First-principles data

MoSi2-type Hf₂Cu in No. 139 by OFR2 → atomic volume 18.2 A^3/atom [experimental value: volume = 18.64 Å³/atom (diffraction)]
CoF₂ (cobalt(II) fluoride) in No. 136 by PBE0 → atomic volume 11.8 A^3/atom [experimental value: volume = 11.68 Å³/atom (293 K, diffraction)]